Simulation summary

tetragonal LaRhGa4SiGe (space group P4mm) | DFT-HSE06 | bulk modulus: 97 GPa
orthorhombic Al3N2As (space group Cmc21) | DFT-r2SCAN | density: 3.796 g/cm³ | mean distance to the nearest neighbour: 1.998 Å | lattice constant a: 10.31 Å | lattice constant b: 5.813 Å | lattice constant c: 5.369 Å | mean distance from As to its 4 nearest neighbours: 2.432 Å
UPd5Al2 (space group Fmmm) | DFT-r2SCAN | density of states within about 0.4 eV of the Fermi level: 0.638 states/eV per atom | spin polarisation near the Fermi level: 61.01 % | largest spin moment on one atom: 2.321 μB
CuAlTeS (space group P-4) | PET-MAD-S 1.6+D3(BJ) (machine-learned potential) | volume: 22.2 Å³/atom
InBiS2, (100) surface slab, ca. 12 Å thick, in the ordered crystal's own setting | DFT-PBEsol | density of states within about 0.2 eV of the Fermi level: 0.121 states/eV per atom
orthorhombic In2STe2(100) slab (space group Imm2), 8.7 Å thick layer | DFT-HSE06 | calculated band gap: 2.28 eV
tetragonal Cr2As(001) slab (space group P4/nmm), 18.7 Å thick layer | DFT-PBEsol (remark: doubtful) | surface energy: 1.14 J/m2
reidite (ZrSiO4) (space group I41/a), As substituting for Si, 1 in 4 | GAM | calculated widest gap near the Fermi level: 2.013 eV | calculated gap between filled and empty levels: 0.521 eV; vs measured: undoped ZrSiO4 (I41/amd): band gap 7.1 eV (estimate from synchrotron-excited luminescence spectra)
Au5Ag4Al (space group P4/mmm) | DFT-PBEsol | volume: 16.6 Å³/atom
hexagonal ordered Sc2CS0.5Se0.5(11-20) slab (space group P-6m2), 6.9 Å thick layer | DFT (LDA) | electron affinity: 3.57 eV
rhombohedral Ti3Ag3S8 (space group R-3m), neutral Ti self-interstitial (Ti_i), relative to the pure elements, supercell of 28 atoms | DFT-r2SCAN (remark: doubtful: the cells may differ in a second way, such as a distortion that only some of them made, so their differences needn't come from the stated change) | defect formation energy: -3.11 eV
In2Sn7 (space group P-31m) | BEEF-vdW (remark: doubtful: it includes the strain energy of another functional's geometry) | energy of formation: 0.08 eV/atom